Simulation summary

formula & symmetry & case & method & calculated band gap [eV] & expt. \\
\hline
Al$_2$ScCu$_3$O$_6$ & C2/m & - & HSEsol & 3.52 & - \\
ZnCuAgSiSe$_4$ & I-4 & under biaxial strain of +0.5% in the (100) plane & hybrid DFT (HSE06) & 1.43 & - \\
SiSSe & Cc & - & hybrid DFT (HSE06) & 3.76 & - \\
GaScN$_2$ & R3m & at the lattice parameters of ScAlN$_2$ & DFT (LDA) & 2.40 & - \\
MgZnO2 & P4/mmm & +1% uniaxial strain along [110] & GW (G0W0 from r2SCAN) & 3.83 & Mg0.5Zn0.5O (alloy): band gap 4.5 eV (film) \\
Al$_4$InP$_3$As$_2$ & Imm2 & - & DD-RSH-CAM & 2.27 & - \\
SnSi$_3$ & P-4m2 & under an applied pressure of 0.5 GPa & PBE0 & 1.43 & - \\
Ti4Mg3 & P6/mmm & - & DFT (PBEsol) & 0.00 & - \\
RuW$_5$ & Cmmm & - & DFT (PBEsol) & 0.00 & - \\
dolomite-type BaB$_2$SnO$_6$ & - & - & WC & 3.84 & - \\
Sb2Te3 & C2/m & - & DFT (LDA) & 0.00 & Sb2Te3 (layered quintuple-layer structure, R-3m): band gap 0.2 eV (scanning tunneling spectroscopy) \\
B$_4$PAsSb$_2$ & R3m & - & HISS & 1.31 & - \\